CdGeS2 (P4/mmm) by HSE06 (remark: doubtful: it includes the strain energy of another functional's geometry) => ΔHf -0.35 eV per atom
Mg2HgZn2S5 (I-4m2) by PBEsol => electron effective mass 0.19 m₀
La2Au6Tl (P-3m1), in the La2Au6Al lattice by HSE06 => calculated electronic band gap 0.00 eV
ordered Cd0.8Zn0.2S (I-4m2), (001)-plane biaxial strain: -1.6% by Stillinger-Weber (force field) => volume per atom 23.3 A^3/atom
YCo (P63/mmc) by r2SCAN => average DOS within approximately ±0.2 eV of the Fermi level 0.494 states/eV per atom, Fermi velocity averaged over the Fermi surface 5.137 10⁵ m/s, near-EF spin polarization 9.65 %, largest atomic spin magnetic moment 1.234 Bohr magnetons
langasite-type Ca3Ga3Si2TaO14 by HSE06 => lattice constant a 8.139 Å, lattice parameter c 4.984 Å, theoretical density 4.590 g/cm³, nearest-neighbor distance averaged over all atoms 1.819 Å; vs observed: a = 8.112, c = 4.986 Å (diffraction), density = 4.63 g/cm³ (langasite type, single crystal, 298 K)
L10 VPt by PBEsol => c13 166.6 GPa, c33 455.3 GPa, c44 180.0 GPa, polycrystalline Poisson's ratio ν (Hill average) 0.257, longitudinal sound velocity vl (polycrystalline) 5.683 km/s, aggregate shear-wave velocity VS 3.250 km/s
MgSn2I6 (C2/m) by SCAN0 => calculated electronic band gap 3.50 eV
VB2 (R-3m) by r2SCAN => theoretical density 4.841 g/cm³, nearest-neighbor distance averaged over all atoms 1.873 Å, lattice constant a 2.934 Å, lattice parameter c 20.03 Å, average V-site bond length (10 nearest neighbors) 2.259 Å; vs observed: VB2 (hexagonal, P6/mmm): density = 5.1 g/cm³ (X-ray)
C13H9NSe (P212121) by r²SCAN+D3(BJ) => distance from carbon to the furthest atom in its first coordination sphere 1.451 Å
CrS2 (P-3m1) by LDA => magnetic moment per atom 0.69 Bohr magnetons per atom
RaCrS2 (P4/nmm), (001)-plane biaxial strain: +3% by LDA => magnetic moment per atom 0.98 Bohr magnetons per atom